DFT results

- Hf2TiRuO8 in C2/m: HSE06 maximum site-projected spin moment 1.614 μB
- MnPd5Bi intermetallic in No. 123, FM configuration: LDA (VWN) maximum site-projected spin moment 3.836 μB
- Ag2CuF4 in Cmce: PBEsol+SOC maximum site-projected spin moment 0.641 μB, maximum magnitude of the site-projected orbital moment 0.065 μB
- BaSrZrMnO6 in F-43m, spins up-up-down: PBEsol maximum site-projected spin moment 2.327 μB, energy relative to the solution from a ferromagnetic initial guess -34.94 meV per Mn atom
- Ag2FeCuP2O8 in No. 81, uniaxial strain ∥ [001]: +1.5%: r2SCAN+rVV10 maximum site-projected spin moment 3.624 μB
- plutonium sesquioxide (Pu2O3) in No. 164, uniaxial strain ∥ [11-20]: +1.2%: HSE06 maximum site-projected spin moment 4.278 μB; vs experiment: unstrained Pu2O3 (P-3m1): ordered moment = 0.6 μB (powder, for Pu, neutron diffraction below the Neel temperature of 19 K)
- cadmium ruthenium oxide (Cd2Ru3O8) in No. 12: HSEsol maximum site-projected spin moment 1.336 μB
- UPd5Al2 in I4/mmm, +2.25% biaxial strain in the (110) plane: HSE06 (remark: doubtful: the result may have an error that comes from the set-up or the analysis) maximum site-projected spin moment 1.916 μB